Computed values

Ta2AlC MAX phase, beryllium replacing aluminum (Be_Al), doped with 12.5% beryllium; r²SCAN+SOC; DOS within ~0.4 eV of EF 0.289 states/eV per atom
monoclinic Mn2Fe4PdNi5 in No. 10; HSE06; DOS within ~0.4 eV of EF 0.370 states/eV per atom; spin polarization P close to the Fermi level -39.22 %; highest spin magnetic moment among all atomic sites 3.826 μ_B
trigonal Sn3Sb2Se6 in No. 162; vdW-DF-cx (remark: doubtful); DOS within ~0.4 eV of EF 0.123 states/eV per atom
orthorhombic CoNi5Ge2 in No. 55, silicon replacing germanium (Si_Ge), site fraction 1/8; PBEsol; DOS within ~0.4 eV of EF 0.839 states/eV per atom; spin polarization P close to the Fermi level -23.19 %; total magnetization of the cell 4.519 μ_B; highest spin magnetic moment among all atomic sites 0.579 μ_B
tetragonal PtAl5 in No. 140, gold replacing platinum (Au_Pt), site fraction 1/4; MS1 (remark: doubtful); DOS within ~0.4 eV of EF 0.218 states/eV per atom
Ca5Pd2 in P-1, Ti substituting for Ca (4-fold site), 1 in 20; MS-PBEl; DOS within ~0.4 eV of EF 0.713 states/eV per atom
Ca2LaZn2Ga2 in R-3m, neutral Zn vacancy, 28-atom cell; r2SCAN; DOS within ~0.4 eV of EF 0.560 states/eV per atom
tetragonal La2O in No. 123; PBEsol; DOS within ~0.4 eV of EF 0.889 states/eV per atom
L21 Co2FeAl; r2SCAN; DOS within ~0.4 eV of EF 0.378 states/eV per atom; spin polarization P close to the Fermi level -2.93 %; highest spin magnetic moment among all atomic sites 2.947 μ_B; vs measured: CoFe0.5Al0.5 (Pm-3m): ordered moment 2.68 μB (film, 10 nm, for Fe, 300 K, XMCD sum rules)
orthorhombic Sr2CuO3 in No. 71, phosphorus replacing copper (P_Cu), site fraction 1/5; WC; DOS within ~0.4 eV of EF 0.123 states/eV per atom
WVS3Se in P3m1; r²SCAN+D3(BJ)-ATM; DOS within ~0.4 eV of EF 0.180 states/eV per atom; spin polarization P close to the Fermi level -47.31 %; highest spin magnetic moment among all atomic sites 0.973 μ_B
monoclinic Ca3Pt2Rh2Ge4 in No. 12; HSE06; DOS within ~0.4 eV of EF 0.308 states/eV per atom
cubic AgRh5Se8 in No. 216; LDA; DOS within ~0.4 eV of EF 0.540 states/eV per atom
trigonal Mg3Y3Rh2Zn in No. 157, neutral oxygen at an interstitial site (O_i), 27-site supercell; HISS; DOS within ~0.4 eV of EF 0.487 states/eV per atom
tetragonal Y2ScGa2 in No. 127, neutral scandium monovacancy (V_Sc), 30-site supercell; HSE06; DOS within ~0.4 eV of EF 0.626 states/eV per atom
Mg3Y4Ir in P4/mmm, Lu substituting for Y (14-fold site), 1 in 16; PBEsol; DOS within ~0.4 eV of EF 0.823 states/eV per atom